Computed values

| Crystal | Symmetry | System | Theory | Remark | Result | experimental value |
|---|---|---|---|---|---|---|
| Cu3Mg8SbO12 | P-31m | - | r2SCAN meta-GGA | - | average volume per atom 11.9 Å3/atom | - |
| In2O3 (indium(III) oxide) | Pna2_1 | - | HSE06 hybrid DFT | - | theoretical E_g (direct) 2.54 eV | In2O3 (cubic bixbyite, Ia-3): band gap = 2.9 eV |
| Tm3Ru2 | I4/mmm | - | r2SCAN meta-GGA | 4f moments left out | net spin moment 0.00 μB/atom | - |
| AgCu2AsS4 | Pmn2_1 | - | the study of doping limits (r2SCAN, against HSE06's band edges) | - | depth of the n-type pinning level below the bottom of the conduction band 0.58 eV; E_pin(p-type) − E_VBM -0.66 eV | - |
| Sc6Sb5Se | C2/m | - | r2SCAN+rVV10 | - | average volume per atom 24.3 Å3/atom | - |
| Ba2SrCa2Si2N6 | C2/c | - | an estimate of Ce³⁺'s light (r2SCAN+U ΔSCF and a learned potential's force constants, scaled to measurement) | - | estimated Ce³⁺ 5d→4f emission energy 0.88 eV | - |
| CsCuHfSe3 | Cmcm | - | r2SCAN+rVV10 | - | ρ 6.51 g/cm^3; energy above the convex hull of competing phases -28 meV per atom; atomisation energy per atom 4.60 eV per atom | - |
| Cr2Mo3O12 | Pbcn | (100) surface, slab: large | the study of adsorption in HSE06+D4 (starting from r2SCAN's structures) | - | E_ads(F) from HSE06+D4 1.20 eV | - |
| MgZn3O4 | Cm | - | a fit to the RPA's screening (on r2SCAN's bands) | - | inverse screening radius 1.38 Å⁻¹ | - |
| Sc3SeS2 | Immm | - | r2SCAN meta-GGA | - | average volume per atom 18.6 Å3/atom | - |
| NaHf4N5 | R-3m | - | HSE06 hybrid DFT | - | theoretical VBM–CBM gap 0.00 eV | - |
| Zr7Se12S2 | P-3 | - | a learned potential, on slabs that it relaxed and DFT didn't | - | area-weighted surface energy of the Wulff shape (MLIP-relaxed slabs, no DFT relaxation) 0.36 J m-2; percentage area of the dominant form in the equilibrium habit, from slabs optimised with a machine-learned interatomic potential and not DFT 64 %; equilibrium morphology flatness from MLFF-optimised slabs without DFT re-optimisation 4.13; equilibrium crystal shape (ECS) elongation from MLFF-relaxed slabs without DFT relaxation 1; Wulff shape sphericity (MLIP-relaxed slabs, no DFT relaxation) 0.68 | - |
| Nb15CrC16 | Im-3m | - | r2SCAN meta-GGA | - | ρ 7.62 g/cm^3; energy above the convex hull of competing phases 22 meV per atom; atomisation energy per atom 7.51 eV per atom; DOS at the Fermi level 0.37 per eV per atom | - |
| LiAlNb2Se4Cl3 | R3 | - | optB86b-vdW | - | E_exfol 12.1 meV/Å^2 | - |
| Mg14Pt16Tl3 | P4/mmm | - | r2SCAN meta-GGA | - | ρ 12.17 g/cm^3; energy above the convex hull of competing phases 31 meV per atom; atomisation energy per atom 4.43 eV per atom; DOS at the Fermi level 0.24 per eV per atom | - |
| LuBiO2 | R-3m | neutral O vacancy | r2SCAN meta-GGA | - | vacancy-induced change in total magnetic moment 0.00 μB | - |